First-principles data

[PBEsol] kesterite copper manganese tin sulfide, with the lattice vectors of Cu2MgSnS4: magnetic moment = 0.62 μB per atom [experimental value: unstrained Cu2MnSnS4 (I-42m): saturation moment per atom = 0.5875 μB (in a saturating field, 1.4 K, vibrating-sample magnetometry)]